First-principles data

GGA-PBEsol run on IrPd3Si4 (Pm) finished: enthalpy of formation = -0.67 eV atom⁻¹
r²SCAN run on TiRuO3 (R3c) finished: electron effective mass = 1.44 m_e
GGA-PBEsol run on NaSbO2 (P4mm), -2% biaxial strain in the (110) plane finished: frequency of the lowest Γ-point optical mode (negative values denote imaginary frequencies) = 191.0 cm-1
GGA-PBE run on LuScTa2O8 (P2), -0.8% biaxial strain in the (001) plane finished: elastic strain energy = 1.555 meV atom⁻¹, mean biaxial stress (tension positive) = -2.279 GPa
AM05 run on ZrTi7N8 (C2/m) finished: D(E) averaged from about 0.4 eV below to about 0.4 eV above EF = 0.399 states/eV per atom
GGA-PBE run on CoIrNi2Ge4 (Pm) finished: volume per atom = 14.4 Å³ per atom
GGA-PBEsol run on ScInN2 (P4/mmm) finished: volume per atom = 11.9 Å³ per atom
GGA-PBEsol run on PtPdNi2Si4 (Pm), +1.6% biaxial strain in the (010) plane finished: calculated E_gap = 0.00 eV
TASK run on In2GaAlS6 (R3), at 4 GPa finished: calculated direct band gap = 2.505 eV
LDA run on CdSnO2 (P4mm) (remark: doubtful: it includes the strain energy of another functional's geometry) finished: enthalpy of formation = -1.17 eV atom⁻¹
MACE-MPA-0 (machine-learned potential) run on CoRuAl2 (P4/mmm), +3% uniaxial strain along [001], other dimensions held finished: elastic strain energy = 10.75 meV atom⁻¹, σ (uniaxial, tension positive) = 8.596 GPa
GGA-PBEsol run on LaYPt4Ga4 (P4mm), at 16 GPa (remark: doubtful) finished: N(EF) = 0.551 states/eV per atom
PBE+U run on MgCr3O7 (R-3) finished: enthalpy of formation = -2.16 eV atom⁻¹
GGA-PBEsol run on Ca2HfZrO6 (P4/mmm) (remark: doubtful) finished: hole conductivity effective mass (directional harmonic mean) = 1.260 m_e
MACE-MPA-0 (machine-learned potential) run on MnPd2As (Fm-3m) finished: volume per atom = 15.6 Å³ per atom
GGA-PBEsol run on natrite (Na2CO3), +3% uniaxial strain along [001] finished: volume per atom = 11.7 Å³ per atom [observed: unstrained Na2CO3 (C2/m): volume 11.56 Å³/atom (295 K, diffraction)]
GW (G0W0@PBE) run on half-Heusler TaFeSb (F-43m) finished: calculated E_gap = 0.58 eV [observed: band gap 0.53 eV (room-temperature FTIR reflectance)]
GGA-PBE run on SnSSe (Cc), +0.8% uniaxial strain along [010] finished: hole conductivity effective mass (directional harmonic mean) = 0.958 m_e
PBE+D3(BJ) run on HfF2I2 (Cmmm), at 1 GPa finished: volume per atom = 29.7 Å³ per atom
r²SCAN run on CoNiSi4 (R-3m), -1% biaxial strain in the (0001) plane finished: D(E) averaged from about 0.2 eV below to about 0.2 eV above EF = 0.165 states/eV per atom, elastic strain energy = 3.320 meV atom⁻¹, mean biaxial stress (tension positive) = -4.226 GPa
GGA-PBE run on Sc2InN3 (P-3m1), at 3 GPa finished: frequency of the lowest Γ-point optical mode (negative values denote imaginary frequencies) = 117.7 cm-1, ⟨ε∞⟩ = 9.467, long-wavelength index of refraction (isotropic average) = 3.077, double refraction (ne − no) = -0.054
GGA-PBE run on Mn2SeTe (P-6m2) finished: largest single-site spin moment (m_max) = 4.009 μ_B
GGA-PBE run on GaAlSbBi (P3m1), +1.5% biaxial strain in the (0001) plane finished: frequency of the lowest Γ-point optical mode (negative values denote imaginary frequencies) = 33.84 cm-1
GGA-PBE run on W2ReO9 (Cmmm), +1.5% uniaxial strain along [100] finished: unit-cell parameter a = 5.487 Å, lattice parameter b = 16.05 Å, c-axis length = 3.818 Å, ρ_calc = 6.891 g/cm³, average nearest-neighbor distance ⟨dNN⟩ = 1.904 Å, maximum distance from Re to its first-shell neighbors = 1.909 Å
GGA-PBEsol run on LaSc5GaN7 (Cm) finished: hole conductivity effective mass (directional harmonic mean) = 0.736 m_e
PBEsol+D3(BJ) run on GaAl3P3As (Cm), +2% biaxial strain in the (001) plane, other dimensions held finished: hole conductivity effective mass (directional harmonic mean) = 0.256 m_e
GGA-PBEsol run on LiPdZn2 (Fm-3m), at 5 GPa finished: D(E) averaged from about 0.2 eV below to about 0.2 eV above EF = 0.301 states/eV per atom, Fermi velocity averaged over the Fermi surface = 10.64 10⁵ m/s, modulus of rigidity (Hill average) = 32.47 GPa, aggregate Young's modulus Y (VRH) = 89.76 GPa, C11 = 134.9 GPa, C12 = 123.3 GPa
rSCAN run on Hf3TiSe8 (C2/m) (remark: doubtful: it includes the strain energy of another functional's geometry) finished: enthalpy of formation = -1.48 eV atom⁻¹
GGA-PBEsol run on AgInBi2 (P-6m2) finished: volume per atom = 27.7 Å³ per atom
r²SCAN run on Nb5CN4 (R-3m), at 9 GPa finished: D(E) averaged from about 0.2 eV below to about 0.2 eV above EF = 0.392 states/eV per atom
HSE06@PBE run on Li2TaNbO6 (C2) finished: calculated direct band gap = 5.765 eV
vdW-DF-cx run on PtCo3GeSi3 (Pm), +2.4% biaxial strain in the (001) plane finished: N(EF) = 0.412 states/eV per atom